At the r2SCAN+rVV10 level, KV3O8 [P21/m] shows a compression modulus of 52 GPa. According to r2SCAN, Zn3InSi [Cmcm] has a formation enthalpy of 0.05 eV per atom. According to r2SCAN, Nb4V12BeSiB8 [P4/mcc] has a crystal density of 6.28 g/cm3, a ΔE vs. competing phases of 65 meV/atom, a crystal binding energy relative to isolated atoms of 6.03 eV per atom and a DOS(EF) of 0.52 per eV per atom. According to r2SCAN, jacutingaite (HgPt2Se3) has a compression modulus of 62 GPa. According to r2SCAN, Mo3C2H [P-62m] has a crystal density of 8.42 g/cm3, a ΔE vs. competing phases of 368 meV/atom, a crystal binding energy relative to isolated atoms of 5.54 eV per atom and a DOS(EF) of 0.56 per eV per atom. At the r2SCAN+U+rVV10 level, CrSn2O6 [Pca2_1] shows a crystal density of 6.52 g/cm3, a ΔE vs. competing phases of 44 meV/atom and a DOS(EF) of 0.07 per eV per atom. At the r2SCAN+rVV10 level, KHgP [P6_3/mmc] shows a crystal density of 5.57 g/cm3, a ΔE vs. competing phases of 33 meV/atom, a crystal binding energy relative to isolated atoms of 2.13 eV per atom and a DOS(EF) of 0.02 per eV per atom. At the HSE06 level, Mg2AlBO4F2 [Pnma] shows a calculated minimum direct energy gap of 7.94 eV. At the r2SCAN level, BaAg2MnO6 [P-1] shows a maximum magnetic moment on an individual atom of 2.50 Bohr magnetons, a saturation magnetization of 0.00 T and a lowest energy among non-FM spin configurations, referenced to FM of -3 meV per magnetic atom. According to r2SCAN, Mo4RuB4 [C2/m] has a magnetization M of 0.00 Bohr magnetons per atom. At the r2SCAN level, Ag2HfTiO5 [P-1] shows a cell volume per atom of 13.4 Å³ per atom. According to r2SCAN+rVV10, Rb5K4Pt2C4I5 [C2/m] has a formation enthalpy of -0.88 eV per atom. According to r2SCAN+rVV10, NbCo3P2 [P2_1/m] has a crystal density of 7.92 g/cm3, a ΔE vs. competing phases of 29 meV/atom, a crystal binding energy relative to isolated atoms of 5.48 eV per atom and a DOS(EF) of 0.35 per eV per atom. According to r2SCAN+U fit to orders, Monte Carlo, orthorhombic lutetium nickelate has a TC from Jij fitted to energies of spin configurations of 568 K. According to r2SCAN, Pt2Ga3Si [Pn-3m] has a cell volume per atom of 16.9 Å³ per atom. According to r2SCAN+U, MnScTiO5 [P-1] has a cell volume per atom of 10.9 Å³ per atom. At the r2SCAN+rVV10 level, Cu3VO6 [P-1] shows a cell volume per atom of 11.6 Å³ per atom. According to r2SCAN+rVV10, GaAl2MoTe6 [C2] has a formation enthalpy of -0.34 eV per atom. According to r2SCAN, a ZrSi2O6(21-31) slab [P-31m] has an E_surf of 1.59 J m⁻². At the SCAN level, BaSr3Si2 [Pmn21] shows a cell volume per atom of 34.2 Å³ per atom. At the the RPA on the volume (on r2SCAN's orbitals) level, carbon dioxide [I-42d] shows a RPA atomic volume of 7.49 Å³ per atom. In the lab, CO2 (Pa-3) shows a volume of 14.82 Å³/atom (150 K, diffraction). According to r2SCAN+rVV10, InGa3S6 [P-31m] has a cell volume per atom of 19.7 Å³ per atom. At the r2SCAN level, Co8AlSi4 [R-3m] shows a shear modulus G of 98 GPa and an elastic modulus (E) of 255 GPa. At the r2SCAN+rVV10 level, CoGa2Se3 [P6_3/mmc] shows a cell volume per atom of 21.4 Å³ per atom. According to r2SCAN+U, MgV3O4 [Pm-3m] has a crystal density of 5.03 g/cm3 and a ΔE vs. competing phases of 23 meV/atom. At the r2SCAN level, Fe2Co3Sn [P-3m1] shows a crystal density of 8.86 g/cm3, a ΔE vs. competing phases of 58 meV/atom, a crystal binding energy relative to isolated atoms of 4.55 eV per atom and a DOS(EF) of 0.16 per eV per atom. At the G0W0 with the Bethe-Salpeter equation (from r2SCAN) level, Si2O3F2 [P321] (remark: estimated for the indirect exciton, with the direct one at 9.32 eV) shows a calculated G0W0+BSE optical gap of 9.09 eV. According to r2SCAN, a Sr21Bi8Br18(110) slab [Fm-3m] (remark: may be polar) has an E_surf of 0.43 J m⁻². According to PBEsol, Zn11Cr4TiN16 [P-4] has a formation enthalpy of -0.30 eV per atom. At the HSE06 level, W5O12 [P2_13] shows a cell volume per atom of 19.0 Å³ per atom. At the r2SCANh level, Ca2Ga2O5 [Ima2] shows a formation enthalpy of -2.65 eV per atom. According to r2SCAN, Sc2SeS [R3m] has a cell volume per atom of 19.0 Å³ per atom.